Within MACE-MPA-0 (machine-learned potential), Ba2ZrSnO6 (space group P4/mmm) (at 8 GPa) is found to have an atomic volume of 14.3 A^3/atom.
In the lab, ScN (rock salt, Fm-3m) shows a band gap of 1.2 eV (ARPES). layered hexagonal ScN was studied in GGA-PBEsol, where its calculated energy band gap equals 0.32 eV.
Within GLLB-SC, AlBN2 (space group P3m1) is found to have a calculated minimum vertical band gap of 6.754 eV.
ordered Hf$_{0.5}$Zr$_{0.5}$As$_2$ (space group #31) (-3% biaxial strain in the (100) plane) was studied in MACE-MPA-0 (machine-learned potential), where its atomic volume equals 18.3 A^3/atom.
A 2D slab of NbSe$_2$ (-2.4% biaxial strain in its plane) was studied in GGA-PBE (remark: without LO-TO splitting), where its ω$_{max}$(Γ) equals 301 1/cm.
Within LDA, ordered MgS$_{0.375}$Se$_{0.375}$Te$_{0.25}$ (space group #156) is found to have an atomic volume of 25.5 A^3/atom.
As measured, Cd0.6Zn0.4O (alloy, Fm-3m) has an optical gap of 3.0 eV (film, Transmission and reflection). ordered Cd$_{0.6}$Zn$_{0.4}$O (space group #166) (+2% uniaxial strain along [0001], other dimensions held) was studied in r²SCAN, where its calculated energy band gap equals 0.39 eV.
As measured, unstrained HfSiO4 (I41/amd) has a volume of 10.73 Å³/atom (diffraction). Within PET-OMat-S (machine-learned potential), HfSiO4 (space group Cmmm) (+1.5% uniaxial strain along [001]) is found to have an atomic volume of 10.4 A^3/atom.
Ni$_9$PtFe$_2$ (space group #123) (+1% uniaxial strain along [100]) was studied in GGA-PBE, where its lattice parameter c equals 10.68 Å, its crystal density equals 10.04 g/cm3, its nearest-neighbor distance averaged over all atoms equals 2.491 Å, its shortest bond length from Pt to its first coordination sphere equals 2.543 Å, its distance from platinum to the furthest atom in its first coordination sphere equals 2.606 Å and its average strain perpendicular to the loading direction equals -0.361 %.
Within LDA, VAlO$_3$ (space group #221) is found to have a net magnetization of 0.40 Bohr magnetons per atom.
Within GGA-PBE, Sc$_2$S$_3$ (space group #12) (+1% uniaxial strain along [010]) is found to have a strain energy E$_s$ of 0.646 meV/atom and a uniaxial tensile stress (negative in compression) of 1.062 GPa.
PbSiO$_3$ (space group #221) (+2.25% shear strain between [001] and [110]) was studied in GGA-PBE, where its calculated energy band gap equals 1.56 eV.
Within PET-OMat-S (machine-learned potential), Ni$_6$PtFe (space group #123) (+4.5% biaxial strain in the (001) plane) is found to have an atomic volume of 11.9 A^3/atom.
Within LDA, cubic Laves phase PbAu$_2$ (+1.6% biaxial strain in the (001) plane) is found to have a lowest q = 0 optical phonon frequency ν$_{opt}$ (minus sign if imaginary) of -35.61 1/cm.
In$_3$NPAs (space group #156) (+4.5% biaxial strain in the (0001) plane) was studied in GGA-PBE, where its density of states N(E) averaged over approximately E$_F$ ± 0.2 eV equals 0.092 states/eV per atom and its average in-plane stress (tensile positive) equals 4.494 GPa.
Experimentally, MgSrF4 (Cmcm) has a density of 3.9 g/cm³ (X-ray density, X-ray powder diffraction). MgSrF$_4$ (space group #123) was studied in GGA-PBEsol, where its crystal density equals 4.012 g/cm3, its nearest-neighbor distance averaged over all atoms equals 2.271 Å, its a equals 3.755 Å, its lattice parameter c equals 5.517 Å and its average distance from the Mg site to its 8 nearest neighbors equals 2.240 Å.
Si$_2$CGe (space group #8) was studied in GGA-PBEsol, where its atomic volume equals 14.9 A^3/atom.
Within GGA-PBEsol, FeLaPS (space group #129) is found to have a calculated energy band gap of 0.00 eV.
Within revPBE, Al$_2$GaScO$_6$ (space group #146) is found to have a CBM effective mass of 0.42 m₀.
Within LDA, ordered Hg$_{0.5}$Cd$_{0.5}$S$_{0.75}$Se$_{0.25}$ (space group #156) (-0.5% biaxial strain in the (11-20) plane) (remark: doubtful: the gap is so narrow that the bands may be crossed or inverted) is found to have a calculated energy band gap of 0.02 eV.
SrCo3Mn4O12 (space group Im-3) was studied in PBE+U, where its calculated gap between occupied and unoccupied bands at the sampled k-points (may overestimate the band gap, reported as 0 below 0.1 eV) equals 0.00 eV.
FeIrNi2 (space group Pmm2) (+0.5% uniaxial strain along [010]) was studied in MACE-MPA-0 (machine-learned potential), where its strain energy E$_s$ equals 0.206 meV/atom and its uniaxial tensile stress (negative in compression) equals 1.083 GPa.
Within PBE+D3(BJ), ordered Hf$_{0.5}$Zr$_{0.5}$S$_2$ (space group #164) (+2.4% biaxial strain in the (0001) plane, other dimensions held) is found to have a CBM effective mass of 0.79 m₀.
AuInSb$_2$ (space group #156) was studied in GGA-PBEsol, where its atomic volume equals 30.9 A^3/atom.
Within GGA-PBE, SnSi$_2$O$_6$ (space group #5) is found to have a shortest bond length from Si to its first coordination sphere of 1.638 Å and a distance from silicon to the furthest atom in its first coordination sphere of 1.652 Å.
rutile-type CoF$_2$ (-1.6% biaxial strain in the (001) plane) was studied in SevenNet-l3i5 (machine-learned potential), where its lowest q = 0 optical phonon frequency ν$_{opt}$ (minus sign if imaginary) equals 33.49 1/cm.
Within CHGNet 0.3.0 (machine-learned potential), TiSr$_2$N$_2$Br$_2$ (space group #139) (at 10 GPa) is found to have an atomic volume of 17.8 A^3/atom.
Measurements on Ti (P63/mmc) find a volume of 17.66 Å³/atom (diffraction). Within GGA-PBEsol, fcc Ti is found to have an atomic volume of 16.6 A^3/atom.
Within GGA-PBEsol, LaBiAl2O6 (space group I-42m) is found to have an atomic volume of 10.7 A^3/atom.
FeTa$_3$S$_6$ (space group #182) was studied in AM05, where its net magnetization equals 0.04 Bohr magnetons per atom.
CoAl$_2$Ru (space group #225) was studied in r²SCAN, where its Fermi-surface average of v$_F$ equals 6.254 10⁵ m/s.
ordered In$_{0.25}$Ga$_{0.75}$S (space group #156) was studied in PBE+D3 (remark: doubtful: it includes the strain energy of another functional's geometry), where its ΔE$_f$ equals -0.72 eV/atom.